Simulation summary

Ni2 Pd2 W1 [Cm, no. 8] was studied in rMS-RPBEl, where its average volume per atom equals 13.1 Å³/atom.
Within MACE-MPA-0 (machine-learned potential), Na2LiZr3Rh3Sn3 [Imm2] is found to have an average volume per atom of 17.7 Å³/atom.
In experiments on LaScO3 (Pnma), the volume is 13.31 Å³/atom (diffraction). Within r²SCAN+rVV10, lanthanum scandium oxide [P63/mmc, no. 194] is found to have an average volume per atom of 15.0 Å³/atom.
La1 Sn2 Y1 [P4/mmm, no. 123] was studied in r2SCAN meta-GGA, where its average volume per atom equals 28.8 Å³/atom.
When Rh (Fm-3m) is measured, the volume is 13.75 Å³/atom (diffraction). metallic rhodium [I4/mmm, no. 139] was studied in PET-OMAD-S (machine-learned potential), where its average volume per atom equals 13.8 Å³/atom.
Within r2SCAN meta-GGA, Ag2 K2 S4 Th1 [C2/m, no. 12] is found to have an average volume per atom of 25.3 Å³/atom.
Within DFT (PBEsol), Sr2Mg2ZnAg3Si4 [Cm] is found to have an average volume per atom of 19.9 Å³/atom.
In experiments on unstrained MgWO4 (P2/c), the volume is 11.00 Å³/atom (diffraction). Within r²SCAN+rVV10, huanzalaite (magnesium tungsten oxide) (+1.6% biaxial strain parallel to (001)) is found to have an average volume per atom of 11.1 Å³/atom.
Within r2SCAN meta-GGA, Ba2Sb [I4/mmm] (-1% uniaxial strain along [110]) is found to have an average volume per atom of 43.3 Å³/atom.
Co2 Ni3 Pt1 Sc6 [I4mm, no. 107] was studied in DFT (PBEsol), where its average volume per atom equals 15.4 Å³/atom.
Hf2 S2 Se4 Ti1 [P3m1, no. 156] (-1.5% biaxial strain parallel to (0001)) was studied in r²SCAN+D3(BJ), where its average volume per atom equals 22.6 Å³/atom.
O6 Ru2 Sr1 [P-31m, no. 162] (+0.8% biaxial strain parallel to (10-10)) was studied in r2SCAN meta-GGA, where its average volume per atom equals 13.7 Å³/atom.
Within HSE06 hybrid DFT, Cu6 In1 Li1 [P-6m2, no. 187] is found to have an average volume per atom of 13.4 Å³/atom.
Within TM, Y3AsTe2 [P-3m1] (+0.75% biaxial strain in the (0001) plane) is found to have an average volume per atom of 27.2 Å³/atom.
In experiments on unstrained Sn2S3 (Pnma), the volume is 23.34 Å³/atom (diffraction). Within r2SCAN meta-GGA, ottemannite (ditin trisulfide) (+1% [010] uniaxial strain) is found to have an average volume per atom of 24.9 Å³/atom.
Within DFT-LDA, Ag1 I4 Li3 [I-42m, no. 121] is found to have an average volume per atom of 30.6 Å³/atom.